C4H14Li2O12P4 (C2/c): calculated and measured properties

Volume. In the lab it is 9.78 Å³/atom (293 K, diffraction). Calculations give 9.31 Å³/atom with r²SCAN+rVV10.